Computed values

Calculations on SnGa₄O₈ (#12) ((100)-plane biaxial strain: +3%) with PBE yield a maximum distance from O to its first-shell neighbors of 2.158 Å and a relative change in the (100) interplanar spacing of -3.506 %.

Calculations on GaAlYLaO₆ (#146) ((0001)-plane biaxial strain: +1.5%) with PBE0@PBE yield a calculated lowest direct band-gap energy E_dir of 6.546 eV.

Calculations on TiVCSn (#156) with PET-OMat-S (machine-learned potential) yield a volume of 17.4 Å³/atom.

With PBE, we obtain for CaSrSTe (#160) (ε_[0001] = +1%, uniaxial) a volume of 30.3 Å³/atom.

Calculations on GaBNP (P-6m2) (+1% biaxial strain in the (0001) plane) with LDA yield a hole effective mass (harmonic mean over directions) of 0.220 mₑ, an E_strained − E_unstrained of 5.016 meV per atom and an average in-plane stress (tensile positive) of 5.608 GPa.

Calculations on Ti2MnFe (P4/mmm) (+1.5% biaxial strain in the (001) plane) with LDA (VWN) yield a DOS near EF (about ±0.2 eV) of 0.797 states/eV per atom, an average Fermi velocity of 3.242 10⁵ m/s, a near-EF spin polarization of -21.01 % and a largest atomic spin magnetic moment of 0.454 μB.

Calculations on AlGaIn₂N₄ (#8) (ε_[100] = +1.5%, uniaxial) with PBEsol yield a maximum distance from Al to its first-shell neighbors of 1.978 Å and a ⟨ε⊥⟩ of -0.371 %.

Calculations on CoSe (#194) with PBEsol yield a DOS near EF (about ±0.2 eV) of 0.921 states/eV per atom and an average Fermi velocity of 3.239 10⁵ m/s.

Calculations on Cu₇InO₄ (#10) with HSEsol yield a calculated lowest direct band-gap energy E_dir of 1.502 eV.

With LDA, we obtain for an isolated sheet of GeSb₂Se₄ (in-plane uniaxial ε = +2%, ⊥ shortest lattice translation) an E_strained − E_unstrained of 2.313 meV per atom and a 2D uniaxial stress σ (positive in tension) of 1.836 N/m.

With PBEsol, we obtain for GaIn₂Lu (#123) (+1.6% strain along [100], no Poisson relaxation) (remark: doubtful) an E_strained − E_unstrained of 1.521 meV per atom.

Calculations on SiGe (Imm2) with PBE yield a calculated lowest direct band-gap energy E_dir of 0.478 eV.

Calculations on Al₂GaSrSi (#164) with PBE yield a min. optical phonon freq. at Γ (imag. as negative) of 58.37 1/cm.

With PBE, we obtain for zircon-type HfSiO₄ (strained +3.38% in shear between [100] and [001]) (remark: without LO-TO splitting) an ω_max(Γ) of 982 1/cm. As measured, unstrained HfSiO4 (I41/amd) has a highest zone-centre phonon of 1018 cm⁻¹ (Raman spectroscopy).

Calculations on GaIn₃As₄ (#25) with r2SCAN+rVV10 yield a calculated lowest direct band-gap energy E_dir of 0.206 eV. In the lab, GaIn3As4 (alloy, F-43m) shows a band gap of 0.57 eV (13 K, photoluminescence).

Calculations on Al₃Cu (#12) with EAM (force field) yield a volume of 14.1 Å³/atom.

With PET-OMAD-S (machine-learned potential), we obtain for WIn₈SSe₆ (#156) (remark: doubtful: it includes the strain energy of another functional's geometry) a formation energy per atom of -0.18 eV per atom.

With LAK, we obtain for ZrHfSi₂O₈ (#3) a me* of 1.64 mₑ.

With PBEsol, we obtain for InScN₂ (#6) (ε_[100] = -3%, uniaxial) a unit-cell parameter a of 5.433 Å, a lattice parameter b of 3.271 Å, a cell parameter along the c axis of 7.910 Å, a mass per unit volume of 6.656 g/cm³, a mean nearest-neighbour distance of 2.222 Å and a shortest N nearest-neighbour distance of 2.170 Å.

Calculations on alpha-Ti ((0001)-plane biaxial strain: +1%) with PET-MAD-S 1.6 (machine-learned potential) yield a volume of 17.7 Å³/atom. As measured, unstrained Ti (P63/mmc) has a volume of 17.66 Å³/atom (diffraction).

Calculations on CdI2-type PtSe₂ (ε_[0001] = +1%, uniaxial) with PBE+D3(BJ) (remark: without LO-TO splitting) yield an ω_max(Γ) of 217 1/cm.

With PET-OMAD-S (machine-learned potential), we obtain for CdHgS₂ (#8) a volume of 25.0 Å³/atom.

Calculations on 1144-type RbCaFe4As4 (P4/mmm) with PBE yield a unit-cell parameter a of 3.952 Å and a cell parameter along the c axis of 12.47 Å. When it is measured, a = 3.876, c = 13.104 Å.

Calculations on GeSiC₂ (#187) ((0001)-plane biaxial strain: +1.5%) with MACE-MPA-0+D3(BJ) (machine-learned potential) yield an E_strained − E_unstrained of 10.27 meV per atom and an average in-plane stress (tensile positive) of 6.813 GPa.